We ran MACE-MPA-0 (machine-learned potential) on Fe2Cs2Cl3I3 in Cm, monoclinic (remark: doubtful: it relaxed to a cell whose proportions differ from the given one's by over 8%) and found that its heat of formation is -1.10 eV/atom.
When CuCoAl2 in P4/mmm, tetragonal is calculated with PBEsol, the heat of formation is -0.42 eV/atom.
When WMo2Pt6 in C2/m is calculated with PET-OMat-S (machine-learned potential), the heat of formation is -0.37 eV/atom.
We ran AM05 on Mg3Pd3As4 in P-43m and found that its heat of formation is -0.28 eV/atom.
We ran r2SCAN on Mo2N in R-3m, rhombohedral and found that its heat of formation is -0.33 eV/atom. In experiments on Mo2N (I41/amd), the formation enthalpy is -0.2405 eV/atom (powder, 298 K, combustion calorimetry).
When ZrMgH6 in R-3m, rhombohedral is calculated with r2SCAN (remark: doubtful: it includes the strain energy of another functional's geometry), the heat of formation is -0.21 eV/atom.
When Ni2InBiO6 in R3, rhombohedral is calculated with PBEsol, the heat of formation is -1.11 eV/atom.
When ZnBeCd3SeTe4 in C222, orthorhombic is calculated with r2SCAN, the heat of formation is -0.55 eV/atom.
We ran PBEsol on BeZn2S2Se in P3m1 and found that its heat of formation is -0.80 eV/atom.
We ran PBE on SnGe7 in Cm, monoclinic (remark: doubtful: it includes the strain energy of another functional's geometry) and found that its heat of formation is 0.06 eV/atom.
When 1T-NiTe2 in P-3m1 is calculated with rev-vdW-DF2, the heat of formation is -0.24 eV/atom. As measured, it has a formation enthalpy of -21 kcal/mol (298 K).
We ran vdW-DF-cx on Zn2CuNi in Pmmm, orthorhombic and found that its heat of formation is -0.21 eV/atom.
When Ir4C in Pm-3m, cubic is calculated with PET-OMat-S (machine-learned potential), the heat of formation is 0.65 eV/atom.
We ran PBE on WSnO5 in Amm2, orthorhombic and found that its heat of formation is -1.76 eV/atom.
We ran PBE on LiNbO3-type ZnSnO3 in R3c (remark: doubtful: it includes the strain energy of another functional's geometry) and found that its heat of formation is -1.51 eV/atom.
We ran PBEsol on Au2SrAs2 in P4/nmm, tetragonal (remark: doubtful: it includes the strain energy of another functional's geometry) and found that its heat of formation is -0.51 eV/atom.
When NiAs-type TiS is calculated with PW91 (remark: doubtful: it includes the strain energy of another functional's geometry), the heat of formation is -1.47 eV/atom. In the lab, TiS (P63/mmc) shows a formation enthalpy of -65 kcal/mol (298 K).
When H2GeMoO6 in R-3, rhombohedral is calculated with RPBE (remark: doubtful: it includes the strain energy of another functional's geometry), the heat of formation is -1.03 eV/atom.
When Bh-ordered PtCo is calculated with PBE (remark: doubtful: it includes the strain energy of another functional's geometry), the heat of formation is -0.01 eV/atom. As measured, PtCo (P4/mmm) has a formation enthalpy of -26.8 kJ/mol (ordered).
We ran PBE on TiLi4S3O in Cmc21, orthorhombic and found that its heat of formation is -1.56 eV/atom.
We ran SevenNet-l3i5+D3(BJ) (machine-learned potential) on ZrSiO4 in P-6m2 and found that its heat of formation is -2.92 eV/atom. Experiment gives ZrSiO4 (zircon, I41/amd) a formation enthalpy of -2033.4 kJ/mol.
When WPb2O5 in C2/m, monoclinic is calculated with LAK, the heat of formation is -2.06 eV/atom.
When MoN in P-62m is calculated with SevenNet-0 (machine-learned potential), the heat of formation is -0.21 eV/atom. Experiment gives MoN (phase not stated) a formation enthalpy of -0.363 eV/atom.
We ran PBEsol+D3(BJ) on GaIn2As3 in Cc, monoclinic and found that its heat of formation is -0.18 eV/atom.